Calculated properties

Crystal & Symmetry & System & Theory & Remark & Result & experiment \\
\hline
tetragonal MgPt$_{6}$Al & P4/mmm & neutral Mg antisite on the Pt site (next to 4 Al and 8 Pt), 32-site supercell, all Δμ = 0 relative to the elemental phases & r2SCAN+rVV10 & doubtful: it includes the strain energy of another functional's geometry & formation energy -1.0 eV & - \\
pyrite-type FeF$_{2}$ & - & Fe-site Al, 1 of 16 replaced & DFT (PBEsol) & - & net spin moment of the cell 59 μB; largest spin moment on one atom 3.531 μB & - \\
monoclinic GaAl$_{3}$N$_{2}$As$_{2}$ & Pm & neutral vacant Ga site, 32-site supercell, all Δμ = 0 relative to the elemental phases & r2SCAN+SOC & doubtful: it includes the strain energy of another functional's geometry & formation energy 2.9 eV & - \\
monoclinic Ag$_{2}$B$_{2}$S$_{3}$Se & C2 & - & GW (G₀W₀@r2SCAN) & - & computed widest gap near the Fermi level 2.661 eV; computed gap between filled and empty levels 2.661 eV & - \\
tetragonal TiNbCo$_{5}$Al & P4/mmm & neutral vacant Nb site, 32-site supercell, all Δμ = 0 relative to the elemental phases & r2SCAN meta-GGA & - & formation energy 3.5 eV & - \\
hexagonal Zr$_{3}$CoAl$_{3}$Sn$_{2}$ & P-62m & - & HSEsol & - & density of states within about 0.2 eV of the Fermi level 0.272 states/eV per atom; spin polarisation near the Fermi level -11.14 %; largest spin moment on one atom 1.425 μB & - \\
monoclinic Ta$_{2}$VO$_{6}$ & C2/m & - & DFT (PBEsol) & - & volume 12 Å³ per atom & Ta2VO6 (P42/mnm): volume = 11.05 Å³/atom (diffraction) \\
orthorhombic Sr$_{4}$Mg$_{3}$ & Cmmm & Mg-site Cd, 1 of 12 replaced & DFT-LDA & doubtful: it includes the strain energy of another functional's geometry & substitution energy -0.3 eV & - \\
triclinic Mg$_{2}$Hg$_{4}$SeS$_{5}$ & P1 & - & r2SCAN meta-GGA & - & density 5.937 g/cm³; mean distance to the nearest neighbour 2.509 Å; lattice constant a 7.178 Å; lattice constant b 7.210 Å; lattice constant c 7.215 Å; mean distance from S to its 4 nearest neighbours 2.533 Å & - \\
trigonal InGa$_{3}$Te$_{3}$Se & P3m1 & Se-site As, 1 of 4 replaced & r2SCAN+D3(BJ) & doubtful: the moment doesn't fit the electron count, so bands are partly filled on this k-mesh & net spin moment of the cell 0.556 μB; largest spin moment on one atom 0.052 μB & - \\
Ag2W2O7 & P-1 & - & DD-r2SCANH & - & computed widest gap near the Fermi level 3.464 eV; computed gap between filled and empty levels 3.464 eV & - \\
orthorhombic Ba$_{2}$YPd$_{3}$Sb$_{4}$ & C222 & Sb-site Sn (site 2 of 3), 1 of 12 replaced & r2SCAN+SOC & doubtful: it includes the strain energy of another functional's geometry & substitution energy 0.2 eV & - \\
orthorhombic YZn$_{4}$Ga$_{2}$ & Cmmm & (1 1 0) facet, film thickness 3.9 Å & PET-MAD-S 1.6 (machine-learned potential) & - & surface energy 1.2 J/m² & - \\
orthorhombic Cd$_{3}$Se$_{2}$Te & Fdd2 & Se-site As (site 2 of 3), 1 of 8 replaced & LAK & doubtful: it includes the strain energy of another functional's geometry & substitution energy 2.2 eV & - \\
trigonal PtCu$_{2}$Al$_{2}$ & P3m1 & (11-20) facet, film thickness 8.1 Å & HISS+SOC & - & work function 4.7 eV & - \\
tetragonal GaAl$_{4}$N$_{5}$ & I-4 & (1 0 0) facet, film thickness 7.0 Å & rev-vdW-DF2 & - & ionization energy 5.9 eV & - \\